Computed values

Ga6P2NAs3 (#157) was studied in revPBE, where its theoretical band gap equals 0.00 eV. Within MS2, NbCd (#51) (+1% isotropic strain within the (001) plane) is found to have a theoretical band gap of 0.00 eV. 2H-aluminum nitride (uniaxial [11-20] strain of -1.5%) was studied in HSE, where its theoretical band gap equals 5.67 eV. Experiment gives unstrained AlN (hexagonal, P63mc) a band gap of 6.28 eV (0 K). Zn4Se3Te (Cm) was studied in SCAN, where its theoretical band gap equals 1.32 eV. HfTiO4 (hafnium titanate) (#119) (-1.2% isotropic strain within the (001) plane) was studied in GW (G0W0@PBE), where its theoretical band gap equals 4.13 eV. Experimentally, HfTiO4 (orthorhombic, Pbcn) has an optical gap of 3.42 eV (film, annealed, indirect allowed transition, XPS Hf:Ti 0.38:0.62, optical absorption). Within GGA-PBEsol, RuFe3C4 (R3) is found to have a theoretical band gap of 0.22 eV. HfTi3O8 (#121) (with the lattice vectors of HfZr3O8) was studied in GGA-PBE, where its theoretical band gap equals 2.10 eV. KVO2S (#99) was studied in LAK, where its theoretical band gap equals 0.55 eV. CdZnSSe (#25) was studied in GLLB-SC, where its theoretical band gap equals 1.86 eV. In the lab, Cd0.5Zn0.5S0.5Se0.5 (wurtzite, P63mc) shows a band gap of 2.45 eV (film, 300 K, optical transmission). Within GGA-PBEsol, cubic zinc telluride (external pressure of 4 GPa) is found to have a theoretical band gap of 1.34 eV. Measurements on ZnTe (cubic, F-43m) at ambient pressure find a band gap of 2.26 eV (300 K). Within PBE0@PBE, AlBN2 (#160) (-1% isotropic strain within the (0001) plane) is found to have a theoretical band gap of 5.04 eV. Within GW (G0W0@PBE), 3C-silicon carbide (#216) is found to have a theoretical band gap of 2.20 eV. Experimentally, SiC (F-43m) has a band gap of 2.3 eV. Within PBE0@PBE, 3R-MoS2 (R3m) is found to have a theoretical band gap of 1.89 eV. Mn3InC (#221) (spin polarization neglected) was studied in GGA-PBEsol, where its theoretical band gap equals 0.00 eV. γ-germanium nitride (#227) was studied in PW91, where its theoretical band gap equals 1.72 eV. Within HSE06@PBE, Li3N (lithium nitride) (#191) (-1% isotropic strain within the (0001) plane) is found to have a theoretical band gap of 2.11 eV. In the lab, unstrained Li3N (P6/mmm) shows a band gap of 2.2 eV (300 K). FeCoB2 (#38) (+3% [001]/[100] shear strain) was studied in GGA-PBE, where its theoretical band gap equals 0.00 eV. GeSi7 (#6) (uniaxial [001] strain of +2.4%) was studied in B3PW91, where its theoretical band gap equals 1.20 eV. Within GGA-PBE, MoSTe (#164) is found to have a theoretical band gap of 0.00 eV. Cu3Sn (P-6m2) (on the lattice of Au3Sn) was studied in GGA-PBEsol, where its theoretical band gap equals 0.00 eV. When unstrained Cu3Sn (phase not stated) is measured, the band gap is 0 eV (a metal, no gap). Within HSE06@PBE, Li2GaAlO4 (Pc) (+3% biaxial strain in the (001) plane) is found to have a theoretical band gap of 5.67 eV. AlMo (#156) was studied in TPSS, where its theoretical band gap equals 0.00 eV. AgO4I (#121) was studied in GW (G0W0@PBE), where its theoretical band gap equals 1.75 eV. Experiment gives AgO4I (I41/a) an optical gap of 1.69 eV (powder, direct, UV-vis diffuse reflectance). Within DFT-LDA, TaN (tantalum nitride) (#194) (with the lattice vectors of MoN) is found to have a theoretical band gap of 0.00 eV. In experiments on unstrained TaN (ε, hexagonal B35), the band gap is 0 eV (a metal, no gap).